Experiment gives unstrained NiS (R3m) a highest zone-centre phonon of 370 cm⁻¹ (Raman).
Task: estimate the DFT-LDA result for alpha-NiS (+2% uniaxial strain along [1-100]) (remark: without LO-TO splitting).
Answer: top optical phonon 308 cm⁻¹

Task: estimate the PET-OMat-S (machine-learned potential) result for InN3ScY (space group No. 156) (remark: without LO-TO splitting).
Answer: top optical phonon 574 cm⁻¹

Task: estimate the GFN1-xTB (tight binding) result for Ag3CuCl4 (space group R-3m) (remark: without LO-TO splitting).
Answer: top optical phonon 240 cm⁻¹

Q: What does GGA-PBEsol give for ordered Zr0.5Ti0.5N (space group No. 123) (at 3 GPa) (remark: without LO-TO splitting)?
A: The top optical phonon is 591 cm⁻¹.

Task: estimate the PET-OMat-S (machine-learned potential) result for CsRbTeI6 (space group F-43m) (remark: without LO-TO splitting).
Answer: top optical phonon 153 cm⁻¹

Task: estimate the MACE-MPA-0 (machine-learned potential) result for RuS3Sr (space group No. 74) (remark: doubtful: it relaxed to a cell whose proportions differ from the given one's by over 8%; without LO-TO splitting).
Answer: top optical phonon 338 cm⁻¹

Q: What does MACE-MPA-0 (machine-learned potential) give for AsGaNSb (space group No. 25) (remark: without LO-TO splitting)?
A: The top optical phonon is 386 cm⁻¹.

Q: What does GGA-PBEsol give for cubic perovskite AlO3Y (remark: without LO-TO splitting)?
A: The top optical phonon is 804 cm⁻¹.

Q: What does GGA-PBE give for AuNaSe (space group No. 67) (remark: without LO-TO splitting)?
A: The top optical phonon is 268 cm⁻¹.

Q: What does GGA-PBE give for a two-dimensional crystal of FeSe4Ta (+2.4% uniaxial strain along a shortest lattice vector) (remark: without LO-TO splitting)?
A: The top optical phonon is 306 cm⁻¹.

Task: estimate the r²SCAN result for marcasite-type RuAs2 (space group Pnnm) (+1.5% uniaxial strain along [010]) (remark: without LO-TO splitting).
Answer: top optical phonon 296 cm⁻¹

Task: estimate the PET-MAD-S 1.6 (machine-learned potential) result for Pd2AuAg (space group Fm-3m) (remark: without LO-TO splitting).
Answer: top optical phonon 170 cm⁻¹

When unstrained GaN (P63mc) is measured, the highest zone-centre phonon is 692 cm⁻¹ (300 K, inelastic x-ray scattering).
Q: What does GGA-PBEsol give for wurtzite GaN (on the lattice of AlN) (remark: without LO-TO splitting)?
A: The top optical phonon is 756 cm⁻¹.

Q: What does GGA-PBEsol give for AlGaIn2P4 (space group No. 8) (-2% biaxial strain in the (001) plane) (remark: without LO-TO splitting)?
A: The top optical phonon is 442 cm⁻¹.

Q: What does optB88-vdW give for HfSSe (space group No. 156) (+1.5% uniaxial strain along [0001]) (remark: without LO-TO splitting)?
A: The top optical phonon is 293 cm⁻¹.

Task: estimate the WC result for ordered Cd0.5Hg0.5Se (space group No. 115) (-1% biaxial strain in the (001) plane) (remark: without LO-TO splitting).
Answer: top optical phonon 188 cm⁻¹

Q: What does GGA-PBEsol give for GeO4Ti (space group No. 65) (-0.5% biaxial strain in the (010) plane) (remark: without LO-TO splitting)?
A: The top optical phonon is 808 cm⁻¹.

Task: estimate the GGA-PBEsol result for C2NbZr (space group No. 166) (remark: without LO-TO splitting).
Answer: top optical phonon 681 cm⁻¹

Q: What does PET-OMat-S (machine-learned potential) give for In2NTe (space group No. 166) (remark: without LO-TO splitting)?
A: The top optical phonon is 156 cm⁻¹.

Q: What does GGA-PBEsol give for cubic perovskite RbZnF3 (space group Pm-3m) (remark: without LO-TO splitting)?
A: The top optical phonon is 378 cm⁻¹.

Q: What does MACE-MPA-0 (machine-learned potential) give for ordered Sn0.25Ge0.5625Si0.1875 (space group No. 8) (remark: without LO-TO splitting)?
A: The top optical phonon is 315 cm⁻¹.

Q: What does PBE+D3(BJ) give for β-BrHfN (remark: without LO-TO splitting)?
A: The top optical phonon is 603 cm⁻¹.

Q: What does SevenNet-l3i5 (machine-learned potential) give for GaLa2O6Sc (space group No. 123) (remark: without LO-TO splitting)?
A: The top optical phonon is 719 cm⁻¹.

Q: What does MACE-MPA-0 (machine-learned potential) give for PtPdNi2Ge4 (space group Pm) (remark: without LO-TO splitting)?
A: The top optical phonon is 244 cm⁻¹.